Computed values

According to r2SCAN meta-GGA, monoclinic Pd₅B [No. 14] has a shear modulus of 44 GPa and a Young's modulus of 121 GPa. According to GW (G0W0 from r2SCAN), rhombohedral Zn₁₅SnGe₁₆O₄₈ [No. 146] (start: r²SCAN) has a calculated band gap of 1.86 eV. According to QSGW with the vertex, tetragonal BaO2 [I4/mmm] has a band gap by QSGW with the vertex of 5.57 eV and a least direct gap by QSGW with the vertex of 5.57 eV. At the r2SCAN meta-GGA level, a (2 1 0) slab of half-Heusler TiFeSb shows a work function of 3.90 eV. According to r2SCAN meta-GGA, a (1 0 0) slab of orthorhombic Mg₂Rh₃Si [No. 65] has a surface energy of 1.75 J/m². According to the study of a defect in HSE06 (in r2SCAN+rVV10's lattice), a substitutional tungsten impurity at the scandium site (W_Sc) in rhombohedral Bi₃ScS₆ [No. 148] has a defect's donor level by HSE06, below the conduction-band bottom of 1.02 eV and a defect's deepest level by HSE06, from the nearer band edge of 1.02 eV. At the GGA-PBEsol level, orthorhombic Ca₂In [No. 62] shows a shear modulus of 17 GPa and a Young's modulus of 44 GPa. At the HSE06 hybrid DFT level, SrYScTe4 [Pnma] shows a formation energy of -1.68 eV per atom. According to r2SCAN meta-GGA, orthorhombic UCu₅In [No. 62] has a volume of 15.4 Å³ per atom. According to vdW-DF3-opt2, tetragonal CsIrP [No. 129] has a density of 6.44 g/cm³, an energy above competing phases of -6 meV/atom and a states at Fermi level of 0.55 per eV per atom. When Sc (P63/mmc) is measured, the work function is 3.5 eV. According to r2SCAN+rVV10, a (101̄2) slab of α-Sc has a work function of 3.05 eV. At the r2SCAN meta-GGA level, a (1 1 0) slab of cubic SmCu₄Ag [No. 216] shows a surface energy of 1.54 J/m². At the r2SCAN0 level, BaCaHf7O16 [R3] shows a net magnetic moment of 0.00 μB per atom. According to r2SCAN+U+rVV10, rhombohedral SrBiMnFeO₆ [No. 146] has a volume of 11.6 Å³ per atom. At the r2SCAN meta-GGA level, triclinic Bi₃Cu₄InW₈O₃₂ [No. 2] shows a density of 7.95 g/cm³, an energy above competing phases of 28 meV/atom and a cohesive energy of 5.65 eV/atom. According to vdW-DF3-opt2, SiTe [R3m] has a net magnetic moment of 0.00 μB per atom. According to r2SCAN meta-GGA, monoclinic Th₄Ni₂InGe₄ [No. 12] has a shear modulus of 34 GPa and a Young's modulus of 91 GPa. At the r2SCAN meta-GGA level, ScMg3Au2 [Pmc21] shows a density of 7.16 g/cm³, an energy above competing phases of 8 meV/atom, a cohesive energy of 3.25 eV/atom and a states at Fermi level of 0.51 per eV per atom. At the r2SCAN+rVV10 level, tetragonal Zn₂Ga [No. 139] shows a share of the equilibrium shape on {001} of 0.0 %. At the r2SCAN meta-GGA level, SrIrP [P213] shows a bulk modulus of 109 GPa. At the the study of a defect (r2SCAN, against HSE06's band edges) level, the iron interstitial (Feᵢ) in monoclinic Y₄C₇ [No. 14] shows a defect's formation energy in mid-gap, under the growth that favours it of 2.28 eV and an interstitial's formation energy in mid-gap, from its element of 2.28 eV. According to r2SCAN meta-GGA, Co2Ni13 [P-1] has a bulk modulus of 220 GPa. At the r2SCAN+U level, orthorhombic Na₂MnCr₂O₆ [No. 63] (remark: the magnetic order is undecided) shows a largest atomic moment of 2.68 μB, a magnetisation of 0.00 T and a lead of parallel spins over the best other order of -16 meV per magnetic atom. According to HSE06 hybrid DFT, monoclinic SnGeO₄ [No. 13] has a calculated least direct gap of 3.62 eV, a calculated band gap with spin-orbit coupling of 3.62 eV, a density of 6.81 g/cm³ and an energy above competing phases of 38 meV/atom. According to r2SCAN+rVV10, Ba2MgCu2 [R-3m] (remark: the magnetic order is undecided) has a largest atomic moment of 0.07 μB, a magnetisation of 0.07 T and a size of the spin polarisation at Fermi level of 14 %. According to r2SCAN meta-GGA, ZnGaON [Pmc21] has a shear modulus of 66 GPa and a Young's modulus of 175 GPa. According to r2SCAN meta-GGA, MnFeCo2P2 [Pmc21] has a calculated band gap of 0.00 eV. According to the study of doping limits (r2SCAN+rVV10, against HSE06's band edges), orthorhombic InGa₂N₃ [No. 36] has a n-type doping limit below the conduction-band bottom of -1.41 eV and a p-type doping limit above the valence-band top of 0.04 eV. According to OFR2, orthorhombic TiPdGe [No. 62] has a density of 8.25 g/cm³ and a states at Fermi level of 0.12 per eV per atom. According to DFT-LDA, tetragonal Sc₄HfN₄ [No. 87] has a bulk modulus of 194 GPa. At the r2SCAN+rVV10 level, cubic LuB₁₂ [No. 225] (spin-paired calculation) shows a formation energy of -0.27 eV per atom. At the r2SCAN meta-GGA level, hexagonal Hf₃Co₂Au₃ [No. 189] shows a formation energy of -0.48 eV per atom.